Computed values

1. CaYNi2As2 (space group P63/mmc, no. 194), Mn on the Ni site, substituted fraction x = 1/12: PBEsol substitution energy 1.36 eV
2. Zn3SSe2(100) surface (space group I-4m2, no. 119), thickness t = 5.9 Å: PBEsol electron affinity 3.73 eV
3. honeycomb Li2IrO3(010) surface, thickness t = 4.2 Å: r2SCAN density of states within about 0.2 eV of the Fermi level 0.647 states/eV per atom
4. LaNiSb(11-20) surface (space group P63/mmc, no. 194), thickness t = 10.9 Å: r2SCAN calculated band gap 0.00 eV
5. Ta2W3Mo2, (10-11) surface slab, roughly 11 angstroms thick, using the ordered phase's crystallographic axes, outermost tantalum atoms replaced by niobium: LDA density of states within about 0.2 eV of the Fermi level 0.728 states/eV per atom
6. Sb2SeTe2 (space group P21/m, no. 11): rVV10 volume 32.4 Å³/atom; vs experimental value: Sb2SeTe2 (R-3m): volume 30.32 Å³/atom (302 K, diffraction)
7. In3SbS6 (space group P21/m), Pb substituting for Sb, 1 in 4: r2SCAN substitution energy 0.05 eV
8. RuSn3Pb5 (space group Amm2, no. 38): r2SCAN+SOC energy of formation 0.10 eV/atom
9. 4H(a)-TaSe2, ultrathin sheet, 1-layer slab: r2SCAN+D3(BJ) work function 5.54 eV; vs experimental value: TaSe2 (P63/mmc): work function 5.5 eV (film, 4 layers, in-situ ultraviolet photoemission)
10. YPt3P(100) surface (space group I4mm, no. 107), thickness t = 5.9 Å: PBEsol density of states within about 0.2 eV of the Fermi level 0.684 states/eV per atom
11. Zr4TiNbN6 (space group P3m1): r2SCAN density of states within about 0.4 eV of the Fermi level 0.372 states/eV per atom
12. Sr3MgAg8 (space group Cm, no. 8), neutral Ag vacancy (site 2 of 4), 36-atom supercell, elemental reference states: optB88-vdW (remark: doubtful: it includes the strain energy of another functional's geometry) defect formation energy 1.08 eV